Simulation summary

With r2SCAN+rVV10, we obtain for MgSnF4 (C2) a magnetic moment of 0.00 Bohr magnetons per atom.

With r2SCAN+rVV10, we obtain for Li7NdC2 (P4/mmm) (remark: 4f moments left out) a magnetic moment of 0.06 Bohr magnetons per atom.

With r²SCAN, we obtain for LuB3O6 (P21) a shear modulus of 86 GPa and an elastic modulus of 218 GPa.

Calculations on lithium metaborate (LiBO2) (C222) with r²SCAN yield a theoretical VBM–CBM gap of 7.93 eV. Experimentally, LiBO2 (P21/c) has an optical gap of 7.56 eV (vacuum-UV transmission cutoff).

Calculations on LuRh3Ge2 (P6/mmm) with r²SCAN yield an E_f of -0.80 eV per atom.

With HSE, we obtain for TlVF6 (R-3) a theoretical Eg^dir of 2.82 eV.

Calculations on ordered LuCuSe1.5S0.5 (P21) with r2SCAN+D4 yield a volume per atom of 19.4 Å^3/atom.

Calculations on ilmenite-type MgMnO3 with r2SCAN+U yield a mass density of 4.37 g/cm³ and a formation energy with respect to competing phases of -5 meV per atom.

Calculations on LaBiIrO6 (P-1) with r²SCAN yield a volume per atom of 12.8 Å^3/atom.

Calculations on TaIr (Pnma) with GGA-PBE yield a theoretical VBM–CBM gap of 0.00 eV.

With DD-r2SCANH with spin-orbit coupling, we obtain for Rb2KCoF6 (Fm-3m) a theoretical VBM–CBM gap of 10.47 eV.

Calculations on potassium metaborate (KBO2) (I-42d) with r²SCAN yield a volume per atom of 10.0 Å^3/atom. Experimentally, KBO2 (R-3c) has a volume of 14.37 Å³/atom (diffraction).

With HSE, we obtain for dysprosium(III) oxide (Dy2O3) (P6322) (remark: 4f levels left out) a theoretical Eg^dir of 4.32 eV. In the lab, Dy2O3 (Ia-3) shows a band gap of 4.8 eV.

Calculations on Cs2Hg3Sn2 (P-43m) with r²SCAN yield a volume per atom of 42.2 Å^3/atom.

Calculations on hexagonal Laves phase Mn2Co3Ge (P63/mmc) with r²SCAN yield a mass density of 7.77 g/cm³, a cohesive energy (E_coh) of 4.25 eV per atom and an electronic DOS g(EF) of 0.72 per eV per atom.

Calculations on SrAcMnFeO6 (P63/mmc) with r2SCAN+U yield a magnetic moment of 0.00 Bohr magnetons per atom.

Calculations on ZnRe2O8 (P-3m1) with HSE yield a theoretical Eg^dir of 5.51 eV.

Calculations on RbMnFeS3 (C2/m) with r2SCAN+rVV10 yield an E_f of -1.03 eV per atom.

Calculations on KAu2O4 (I41/a) with GGA-PBE yield a magnetic moment of 0.14 Bohr magnetons per atom.

With r2SCAN+U, we obtain for MnSO3·H2O (Ama2) a magnetic moment of 0.00 Bohr magnetons per atom.

Calculations on Ba(OH)2·2H2O (Pm) with r2SCAN+rVV10 yield a volume per atom of 9.2 Å^3/atom.

Calculations on TaCo3Ir (Cmmm) with r²SCAN yield a magnetic polarization (J = μ_0M) from r2SCAN of 0.73 T.

Calculations on KAu2As (R-3m) with HSEsol yield an E_f of -0.29 eV per atom.

With r²SCAN, we obtain for potassium aurate(III) (KAuO2) (Pmmm) a mass density of 6.96 g/cm³ and a formation energy with respect to competing phases of -113 meV per atom. In the lab, it shows a density of 7.06 g/cm³ (X-ray powder diffraction).